Simulation summary

Q: What does HSE06 give for Li2Te (space group P63/mmc)?
A: The calculated energy band gap is 2.80 eV.

Task: estimate the PBEsol result for CdSe2Te2Zn3 (space group R3m) (under uniaxial strain of +1.5% in the [11-20] direction).
Answer: lowest zone-center optical phonon frequency (negative if imaginary) 27.16 1/cm

Task: estimate the MACE-MPA-0 (machine-learned potential) result for Zr2MoAu (space group Fm-3m).
Answer: lowest zone-center optical phonon frequency (negative if imaginary) 131.3 1/cm

Task: estimate the r2SCAN result for Cu2ZnSnSeTe3 (space group Cm).
Answer: crystallographic density D_x 5.896 g/cm3, mean NN distance 2.513 angstrom, length of lattice vector a 8.489 angstrom, lattice constant b 8.530 angstrom, c 7.353 angstrom and ∠(a, c) of the conventional cell 125.1 deg

Q: What does MACE-MPA-0 (machine-learned potential) give for AlNi2 (space group Cmc2_1)?
A: The V/N is 12.0 Å³/atom.

Q: What does MACE-MPA-0 (machine-learned potential) give for ScZn2SbO6 (space group R3) (+1.2% uniaxial strain along [0001])?
A: The strain energy E_s is 0.935 meV per atom and the tension-positive uniaxial stress is 2.171 GPa.

Task: estimate the r2SCAN+rVV10 result for GeS2Se2Sn (space group Cm) (remark: doubtful: it includes the strain energy of another functional's geometry).
Answer: ΔH_f -0.36 eV/atom

Q: What does MACE-MPA-0 (machine-learned potential) give for MnRhTe (space group F-43m)?
A: The lowest zone-center optical phonon frequency (negative if imaginary) is 167.4 1/cm.

Task: estimate the PBEsol result for AlInN2 (space group P3m1) (under uniaxial strain of +0.5% in the [0001] direction).
Answer: average transverse strain -0.128 %

Q: What does HSE06+D3(BJ) give for Al5GaTe6 (space group Cm)?
A: The calculated energy band gap is 2.05 eV.

Q: What does r2SCAN give for IrSi (space group P4/nmm) (remark: without LO-TO splitting)?
A: The ω_max(Γ) is 390 1/cm.

In the lab, unstrained Bi4GeTe7 (P-3m1) shows a band gap of 0.21 eV (electrical resistivity).
Task: estimate the B3PW91 result for Bi4GeTe7 (space group P-3m1) (+4.5% [1-100]/[0001] shear strain).
Answer: calculated E_g (direct) 1.328 eV

Measurements on unstrained MoSi2 (I4/mmm) find a volume of 13.42 Å³/atom (diffraction).
Task: estimate the PET-OMat-S+D3(BJ) (machine-learned potential) result for β-MoSi2 (space group P6222) (+1.2% biaxial strain in the (10-10) plane).
Answer: V/N 13.3 Å³/atom

Task: estimate the PBEsol result for GaY3 (space group P4/mmm).
Answer: V/N 26.7 Å³/atom

Task: estimate the PBEsol result for CrNW (space group P4/nmm).
Answer: electronic DOS in a window of about ±0.2 eV centered on the Fermi energy 0.493 states/eV per atom, G_Hill 162.2 GPa, Hill Young's modulus E_H 420.9 GPa, c11 591.7 GPa, c12 337.5 GPa and c13 176.7 GPa

Q: What does SCAN give for Zr2Nb2CN3 (space group Cmmm) (remark: doubtful: it includes the strain energy of another functional's geometry)?
A: The ΔH_f is -1.39 eV/atom.

Task: estimate the mBEEF result for C3Sn5 (space group R3m) (remark: doubtful: it includes the strain energy of another functional's geometry).
Answer: ΔH_f 0.69 eV/atom

Q: What does HSE06 give for BaBiO6Pt (space group P312) (under uniaxial strain of -0.5% in the [11-20] direction) (remark: doubtful: the cell isn't fully relaxed)?
A: The calculated energy band gap is 0.00 eV.

Q: What does r2SCAN+SOC give for Ga2MgSrZn2 (space group P-3m1)?
A: The ΔH_f is -0.34 eV/atom.

Q: What does r2SCAN+D3(BJ)-ATM+SOC give for In6P3AsSb2 (space group P3m1) (-1.5% uniaxial strain along [1-100])?
A: The strain energy E_s is 1.502 meV per atom and the tension-positive uniaxial stress is -1.107 GPa.

Q: What does PBEsol give for Ba2LaO6Ta (space group C2/m) ((001)-plane biaxial strain: -2%)?
A: The lowest zone-center optical phonon frequency (negative if imaginary) is 85.45 1/cm, the mean clamped-ion dielectric constant is 4.765 and the polarization-averaged long-wavelength refractive index is 2.183.

Task: estimate the LDA result for Sc3ZnS (space group Pm-3m).
Answer: lowest zone-center optical phonon frequency (negative if imaginary) 48.78 1/cm

Q: What does r2SCAN give for SbSc (space group P6_3/mmc)?
A: The basal-plane resistivity due to electron-phonon scattering at 300 K is 19.47 uOhm cm, the c-axis ρ_e-ph at 300 K is 31.27 uOhm cm, the EPC constant λ is 0.084 and the electronic mean free path at T = 300 K is 27.23 nm.

Task: estimate the HSE03 result for AgCu2Zn (space group P4/mmm) (lattice parameters set to Pd2AgZn values).
Answer: lowest zone-center optical phonon frequency (negative if imaginary) 92.00 1/cm

Q: What does PET-OMAD-S (machine-learned potential) give for C3Si2Ti (space group P3m1)?
A: The c44 is 43.73 GPa, the Poisson's ratio (Hill) is 0.302, the speed of sound (longitudinal, polycrystalline) is 9.378 km s⁻¹, the v_t (polycrystal) is 4.991 km s⁻¹ and the θ_D^el is 741.9 K.

Task: estimate the r2SCAN result for BaCa3Pb8 (space group R32).
Answer: ΔH_f -0.29 eV/atom

Task: estimate the SOGGA11 result for MgNbTi2 (space group P4/mmm).
Answer: lowest zone-center optical phonon frequency (negative if imaginary) 141.2 1/cm

Task: estimate the HSE06 result for AuI4Rb5 (space group I4/mmm) ((001)-plane biaxial strain: +0.5%).
Answer: calculated energy band gap 3.53 eV

Q: What does r2SCAN give for As2Ga3In2P3 (space group R3m)?
A: The ΔH_f is -0.41 eV/atom.

Task: estimate the CHGNet 0.3.0 (machine-learned potential) result for cooperite (PtS) (-1.5% [100] uniaxial strain, lateral dimensions fixed).
Answer: lowest zone-center optical phonon frequency (negative if imaginary) -151.0 1/cm

Q: What does MS1 give for GaNaO4Sn (space group I-4)?
A: The m_h* (harmonic average over directions) is 1.308 mₑ.

Q: What does MACE-MPA-0 (machine-learned potential) give for MnPd5 (space group Cmmm)?
A: The G_Hill is 52.53 GPa, the Hill Young's modulus E_H is 140.3 GPa, the Poisson's ratio (Hill) is 0.336, the speed of sound (longitudinal, polycrystalline) is 4.482 km s⁻¹, the v_t (polycrystal) is 2.228 km s⁻¹ and the θ_D^el is 299.5 K.